Simulation summary

In the lab, bulk YNbO4 (C2/c) shows a band gap of 4.1 eV. We ran rSCAN on an YNbO4(100) slab (space group No. 4) (10.2 Å film) and found that its calculated smallest direct gap is 3.061 eV.
When a NaInF4(11-20) slab (space group No. 166) (5.8 Å film) is calculated with HSE06@PBE, the calculated smallest direct gap is 6.668 eV.
When an isolated sheet of BiSbSeTe2 (space group No. 160) (1 layer) is calculated with PBE+D3(BJ), the calculated smallest direct gap is 1.240 eV.
Measurements on Mg0.5Zn0.5O (alloy, P63mc) find a band gap of 4.5 eV (film). We ran HSE06 on ordered Mg0.5Zn0.5O (space group No. 123) and found that its calculated smallest direct gap is 4.312 eV.
When the (11-20) surface of InGaAl2N4 (space group P3m1) (8.1 Å film) is calculated with HSE06@PBE, the calculated smallest direct gap is 2.411 eV.
When an isolated sheet of ordered GaSe0.5S0.5 (space group No. 12) (2 layers) is calculated with HSE06@PBE, the calculated smallest direct gap is 2.623 eV.
We ran RPBE on an isolated sheet of MoSeTe (space group No. 164) (4 layers) and found that its calculated smallest direct gap is 1.279 eV.
We ran PBEsol on a Rb3BrI2(110) slab (space group No. 123) (12.1 Å film) and found that its calculated smallest direct gap is 3.348 eV.
We ran PBE+D3(BJ) on an isolated sheet of Sn7ZnO8 (space group No. 8) (2 layers) and found that its calculated smallest direct gap is 1.364 eV.
When an isolated sheet of PbSn3O4 (space group No. 38) (1 layer) is calculated with r2SCAN+rVV10, the calculated smallest direct gap is 3.053 eV.
We ran r2SCAN on SrCa2F6 (space group No. 164) and found that its calculated smallest direct gap is 7.949 eV.
We ran HSE06@PBE on an ordered In0.75Al0.25As(010) slab (space group No. 8) (8.4 Å film) and found that its calculated smallest direct gap is 1.739 eV.
As measured, InSe (P-6m2) has an optical gap of 1.9 eV (film, 2 layers, 300 K, photoluminescence). When an isolated sheet of ε-InSe (2 layers) is calculated with HSEsol, the calculated smallest direct gap is 1.788 eV.
When an In2AlP2As(11-20) slab (space group No. 156) (6.2 Å film) is calculated with rev-vdW-DF2, the calculated smallest direct gap is 0.838 eV.
We ran HSEsol on the (100) surface of SnSi2Ge3 (space group I-4m2) (4.1 Å film, hydrogen-capped) and found that its calculated smallest direct gap is 2.098 eV.
We ran HSE06 on a (11-20)-oriented film of ordered Cd0.5Hg0.5S (about 8 Å thick) and found that its calculated smallest direct gap is 2.323 eV.